Simulation summary

When PtAl2 (Fm-3m) is measured, the volume is 17.20 Å³/atom (diffraction).
Task: estimate the rVV10+SOC result for fluorite-type PtAl2 (Fm-3m).
Answer: average volume per atom 18 A^3/atom

Q: What does r2SCAN+D3(BJ) give for YHSe2 (P21/m)?
A: The average volume per atom is 24 A^3/atom.

Task: estimate the r²SCAN result for TaWCN (#31).
Answer: average volume per atom 10 A^3/atom

Q: What does r2SCAN+D4 give for La2InCd (P4/mmm)?
A: The average volume per atom is 30 A^3/atom.

Task: estimate the optB88-vdW result for Ba₄AsP₁₁ (#1).
Answer: average volume per atom 26 A^3/atom

Task: estimate the GGA-PBEsol result for CaAuH3 (R3m).
Answer: average volume per atom 12 A^3/atom

Q: What does GGA-PBEsol give for Nb₃FeRh₂ (#123)?
A: The average volume per atom is 15 A^3/atom.

Q: What does PET-OMat-S (machine-learned potential) give for Mn2IrIn (F-43m) (remark: not the ground state)?
A: The average volume per atom is 16 A^3/atom.

Q: What does HSEsol give for MnAlPb (Pnma)?
A: The average volume per atom is 21 A^3/atom.

Task: estimate the DFT-LDA result for Sc2BiSb5S12 (P1).
Answer: average volume per atom 25 A^3/atom

Task: estimate the TPSS result for Ta2WTi (F-43m).
Answer: average volume per atom 17 A^3/atom

Q: What does MACE-MPA-0+D3(BJ) (machine-learned potential) give for HfZr₂TiO₈ (#6)?
A: The average volume per atom is 20 A^3/atom.

Q: What does GGA-PBEsol give for CaMgTe₂ (#115)?
A: The average volume per atom is 38 A^3/atom.

Q: What does MACE-MPA-0+D3(BJ) (machine-learned potential) give for Ba2ScBiO6 (R-3)?
A: The average volume per atom is 15 A^3/atom.

Task: estimate the GGA-PBEsol result for KLaTl₂I₆ (#146).
Answer: average volume per atom 47 A^3/atom

Task: estimate the PET-OMat-S (machine-learned potential) result for Al5N4P (Imm2).
Answer: average volume per atom 12 A^3/atom

Q: What does SCAN+rVV10 give for Al₅N₂SbP₂ (#8)?
A: The average volume per atom is 17 A^3/atom.

Task: estimate the GGA-PBEsol result for LiMgRhH₆ (#216).
Answer: average volume per atom 8 A^3/atom

Q: What does r²SCAN give for SnGeSi2O8 (Immm)?
A: The average volume per atom is 9 A^3/atom.

Q: What does PET-OMat-S (machine-learned potential) give for NiAuPb₂ (#164)?
A: The average volume per atom is 22 A^3/atom.

Task: estimate the MACE-MPA-0 (machine-learned potential) result for La₃Y₂LuSb₃As₃ (#8).
Answer: average volume per atom 30 A^3/atom

Task: estimate the GGA-PBEsol result for Ba₃Y (#225).
Answer: average volume per atom 47 A^3/atom

Task: estimate the BEEF-vdW result for NbTaSi₂C₄ (#156) (-2.4% [112̄0] uniaxial strain).
Answer: average volume per atom 12 A^3/atom

Q: What does PET-OMAD-S (machine-learned potential) give for Mg₂SnPbPAs₃ (#1)?
A: The average volume per atom is 28 A^3/atom.

Experiment gives unstrained SiS2 (I-42d) a volume of 21.34 Å³/atom (diffraction).
Task: estimate the r²SCAN result for tetragonal SiS₂ (+1.6% (110) biaxial strain).
Answer: average volume per atom 23 A^3/atom

Q: What does DFT-LDA give for SrCaSe₄ (#13) (remark: doubtful: this method may have relaxed the cell to another structure than the given one)?
A: The average volume per atom is 26 A^3/atom.

Task: estimate the r2SCAN+rVV10 result for BaNi₃ (#166) (-2% [0001] uniaxial strain).
Answer: average volume per atom 19 A^3/atom

Q: What does r2SCAN+SOC give for AuAsTe4 (C2/m)?
A: The average volume per atom is 27 A^3/atom.

Q: What does PET-OMat-S (machine-learned potential) give for BeZn₄Se₃Te₂ (#44)?
A: The average volume per atom is 25 A^3/atom.

Task: estimate the HSE result for In₃GaSbAs₃ (#160).
Answer: average volume per atom 29 A^3/atom

In the lab, Ga2O3 (C2/m) at ambient pressure shows a volume of 10.44 Å³/atom (273 K, diffraction).
Task: estimate the GGA-PBEsol result for Ga₂O₃ (#148) (at 3 GPa).
Answer: average volume per atom 10 A^3/atom

Q: What does r²SCAN give for ZrCoZn (#63) (+0.8% [001] uniaxial strain)?
A: The average volume per atom is 15 A^3/atom.